[DFT (PBEsol)] magnesium indium aluminum oxide (Mg2InAl3O8) (Cm), biaxially strained by -2.4% in the (100) plane: atomic volume = 10.2 A^3/atom
[PET-OMat-S+D3(BJ) (machine-learned potential)] Bi4NO4Br (C2/m), -4.5% uniaxial strain along [010]: atomic volume = 17.7 A^3/atom
[DFT (PBE)] zirconium mononitride (P63/mmc): atomic volume = 12.8 A^3/atom [experimental value: ZrN (Fm-3m): volume 11.99 Å³/atom (diffraction)]
[PET-OMat-S (machine-learned potential)] Ga4AsSb3 (R3m): atomic volume = 28.5 A^3/atom
[DFT (PBEsol)] ZrSi3O8 (P-4m2): atomic volume = 20.0 A^3/atom
[MACE-MPA-0 (machine-learned potential)] MgZn3O4 (P3m1), -1.2% biaxial strain in the (11-20) plane: atomic volume = 12.2 A^3/atom
[optB88-vdW] caesium silver indium bromide (P4/mmm): atomic volume = 33.9 A^3/atom
[DFT (PBE)] Co-Pd-Pt-Cu compound Co2PdPtCu4 (P4mm), P = 10 GPa: atomic volume = 12.1 A^3/atom
[PET-OMat-S (machine-learned potential)] ScGaO3 (C2/m), +2.4% biaxial strain in the (010) plane: atomic volume = 12.6 A^3/atom
[DFT (PBEsol)] hafnium zirconium niobium oxide (HfZr2NbO8) (Pmm2): atomic volume = 10.8 A^3/atom
[PET-OMAD-S (machine-learned potential)] Cd3BiSb (Cmme): atomic volume = 31.2 A^3/atom
[DFT (PBEsol)] TiSiO4 (P2), +3% biaxial strain in the (100) plane: atomic volume = 16.8 A^3/atom
[DFT (PBEsol)] barium strontium ruthenium oxide (BaSrRu2O6) (Pmma), Pmma ordered phase, 33% dissimilar pairs: atomic volume = 12.3 A^3/atom
[PET-OMAD-S (machine-learned potential)] silver(I) telluride (Cmce): atomic volume = 22.8 A^3/atom [experimental value: Ag2Te (P21/c): volume 22.61 Å³/atom (diffraction)]
[SevenNet-0 (machine-learned potential)] tungsten molybdenum oxide (WMoO6) (Pmm2), biaxially strained by -4.5% in the (001) plane: atomic volume = 15.0 A^3/atom
[PET-OMat-S (machine-learned potential)] BFN (P4/mmm), under uniaxial strain of +1.2% in the [001] direction (remark: not the ground state): atomic volume = 14.1 A^3/atom